compound & symmetry & case & theory & remark & result & experiment \\
\hline
Ba2SrCaO8 & Immm & - & DFT-r2SCAN & - & density ρ 4.902 g/cm³; average nearest-neighbour interatomic distance 1.860 Å; cell length a 5.152 Å; b 6.755 Å; lattice parameter c 10.32 Å; mean bond length at the Sr site for 10-fold coordination 2.743 Å & - \\
hexagonal scandium cobalt boride ScCo3B2 & P6/mmm & +2% uniaxial deformation along [11-20] & TM & - & volume 10 A^3/atom & unstrained ScCo3B2 (P6/mmm): volume = 10.27 Å³/atom (diffraction) \\
monoclinic hafnium zirconium sulfide Hf2ZrS6 & Cm & - & DFT-r2SCAN & - & cell length a 18.75 Å; b 3.690 Å; lattice parameter c 5.925 Å; density ρ 5.190 g/cm³; average nearest-neighbour interatomic distance 2.526 Å; β (conventional cell) 90.50 ° & - \\
cubic ZrFeRhGa intermetallic & F-43m & at 6 GPa & PET-OMAD-S (machine-learned potential) & without LO-TO splitting & maximum zone-center phonon frequency (no LO-TO splitting) 237 1/cm & - \\